We ran r²SCAN on BeZnSn2Sb4 (I-4) and found that its volume is 29.8 Å³/atom. We ran r²SCAN on Gd2TiO5 (Pnma) and found that its volume is 13.9 Å³/atom. When CeScSb (I4/mmm, #139) is calculated with r²SCAN, the volume is 28.3 Å³/atom. We ran r²SCAN on alpha-europium(II) metaborate and found that its volume is 12.2 Å³/atom. Experiment gives it a volume of 12.34 Å³/atom (diffraction).